First-principles data

Within PBE0@PBE, ordered In0.5GaAl0.5O3 (space group R3, #146) ((0001)-plane biaxial strain: -1.5%) is found to have a calculated smallest direct gap of 4.989 eV.
LaNbC2 (space group P4/mmm) was studied in r2SCAN meta-GGA, where its calculated band gap equals 0.00 eV.
α-Si3N4 (space group P31c) (+2% biaxial strain in the (0001) plane) was studied in DFT-LDA, where its volume equals 10.7 Å³ per atom. In the lab, unstrained Si3N4 (P31c) shows a volume of 10.49 Å³/atom (diffraction).
Within SevenNet-l3i5 (machine-learned potential), Al2AsN (space group P-4m2, #115) (remark: doubtful: it relaxed to a cell whose proportions differ from the given one's by over 8%) is found to have a volume of 15.9 Å³ per atom.
Within GGA-PBE, 2H-zinc sulfide (remark: doubtful) is found to have a mean electron effective mass of 0.18 electron masses. In the lab, it shows an electron mass of 0.28 m_e (experimental value quoted from Madelung's 1992 compilation).
ordered GaP0.5As0.5 (space group Cm, #8) (under uniaxial strain of +1.6% in the [001] direction, other dimensions fixed) was studied in GGA-PBEsol, where its mean electron effective mass equals 0.13 electron masses.
Within GGA-PBEsol, GeSn2N4 (space group Pm) is found to have a volume of 14.8 Å³ per atom.
VBGe2 (space group R3m, #160) was studied in GGA-PBEsol, where its density of states within about 0.2 eV of the Fermi level equals 0.426 states/eV per atom and its mean Fermi velocity equals 5.129 10⁵ m/s.
Within GGA-PBEsol, Al2GaPAs2 (space group P3m1, #156) ((0001)-plane biaxial strain: -3.6%) is found to have a strain normal to the (0001) plane of 1.962 %.
Within GGA-PBEsol, ZnMg5O6 (space group Cmmm, #65) is found to have a lattice constant a of 4.221 Å, a lattice constant b of 12.67 Å, a lattice constant c of 4.221 Å, a density of 4.163 g/cm³ and a mean distance to the nearest neighbour of 2.102 Å.
zinc-blende CdS (space group F-43m) was studied in BLYP, where its bulk modulus equals 46 GPa. Measurements on CdS (P63mc) find a bulk modulus of 62 GPa.
PtFe7 (space group Cmmm, #65) was studied in GGA-PBE (remark: doubtful: it includes the strain energy of another functional's geometry), where its formation energy equals -0.04 eV per atom.
Within PW91, MnTe (space group P63/mmc) (at 3 GPa) (remark: doubtful) is found to have a density of states within about 0.2 eV of the Fermi level of 0.475 states/eV per atom.
VTaO5 (space group Cmcm, #63) (at 2 gigapascals) was studied in r2SCAN meta-GGA, where its volume equals 15.4 Å³ per atom. Measurements on VTaO5 (Pnma) at ambient pressure find a volume of 16.19 Å³/atom (diffraction).
Within GGA-PBEsol, Sr2Cu3InO7 (space group Pmmm) is found to have a volume of 12.2 Å³ per atom.
Within PET-OMAD-S (machine-learned potential), ordered Hf0.5Zr0.25Ti0.25N (space group P2/m, #10) is found to have a lowest optical phonon at the zone centre (negative if imaginary) of 122.0 cm⁻¹.
Within CHGNet 0.3.0 (machine-learned potential), Mn3Fe3Ge2 (space group P-6m2) (-3% uniaxial strain along [0001]) is found to have a volume of 12.0 Å³ per atom.
Within r2SCAN meta-GGA, IrCu (space group R-3m) (started as C2/m) (remark: doubtful: it includes the strain energy of another functional's geometry) is found to have an energy relative to the CuPt type structure of -9.29 meV/atom.
tetragonal magnesium fluoride was studied in HSEsol, where its calculated smallest direct gap equals 9.258 eV. When MgF2 (P42/mnm) is measured, the band gap is 12.0 eV.
A nanosheet of tellurium monoiodide (TeI) (strained +1.5% along both in-plane axes) was studied in WC, where its ionization potential equals 5.43 eV.
Within GGA-PBEsol, SrIn3 (space group P63/mmc, #194) is found to have a volume of 27.4 Å³ per atom.
PbSi3C2Ge2 (space group Cmm2, #35) was studied in PET-OMAD-S (machine-learned potential), where its shear modulus (Hill average) equals 46.62 GPa, its Young's modulus (Hill average) equals 119.3 GPa, its Poisson's ratio (Hill average) equals 0.280, its longitudinal speed of sound in a polycrystal equals 5.187 km/s, its transverse speed of sound in a polycrystal equals 2.868 km/s and its elastic Debye temperature equals 370.9 K.
Within GGA-PBEsol, Sb10Te3 (space group R-3m) (+3% biaxial strain in the (0001) plane) is found to have a density of states within about 0.4 eV of the Fermi level of 0.239 states/eV per atom, an energy relative to the unstrained cell of 13.87 meV/atom and a mean in-plane stress, positive in tension of 2.402 GPa.
Within GGA-PBEsol, Ni4CoGd (space group Cmmm, #65) (ε_[100] = +0.5%, uniaxial) is found to have a net magnetic moment of 1.61 μB per atom.